Simulation summary

PET-OMat-S (machine-learned potential) predicts that PdCu (No. 62) has a V/N of 14 Å^3/atom. As measured, PdCu (Pm-3m) has a volume of 13.34 Å³/atom (diffraction).
PET-OMat-S (machine-learned potential) gives La2MoO6 (I-42m) a V/N of 17 Å^3/atom. As measured, it has a volume of 14.85 Å³/atom (diffraction).
DFT-LDA predicts that Al$_2$SbBi (No. 115) (using the Ga$_2$SbBi cell parameters) has an elastic stiffness constant C$_{33}$ of 79.10 GPa, an elastic stiffness constant C$_{44}$ of 35.92 GPa, a ν$_H$ of 0.282, a polycrystalline longitudinal sound velocity of 4.122 km s⁻¹, a polycrystalline transverse sound velocity of 2.271 km s⁻¹ and a Debye temperature derived from elastic moduli of 243.2 K.
DFT (r2SCAN) gives TiAu$_4$ (No. 87) (uniaxial [110] strain of +3%) a cell length c of 3.880 Å, a mass density of 16.28 g/cm³, a mean nearest-neighbour distance of 2.797 Å, a smallest first-neighbour distance of gold of 2.789 Å, a longest Au bond length in the first coordination shell of 3.149 Å and a mean transverse strain ε$_{trans}$ of -1.187 %. As measured, unstrained TiAu4 (tI10, I4/m) has a = 6.485, c = 4.002 Å.
DFT (r2SCAN) predicts that InGaP$_2$ (No. 156) ((0001)-plane biaxial strain: -4.5%) has a theoretical smallest direct gap of 1.060 eV. Experiment gives unstrained InGaP2 (alloy, F-43m) a band gap of 1.9 eV (295 K).
DFT-LDA predicts that AgCu (No. 123) (uniaxial [110] strain of -2.25%) has a V/N of 14 Å^3/atom.
SevenNet-l3i5 (machine-learned potential) predicts that Nb$_2$Ni$_2$Zn$_3$ (No. 12) (uniaxial [010] strain of +1%) has a V/N of 14 Å^3/atom.
rev-vdW-DF2 predicts that Sc$_2$Rh$_4$ZnAl (No. 166) has an average DOS within approximately ±0.2 eV of the Fermi level of 0.336 states/eV per atom.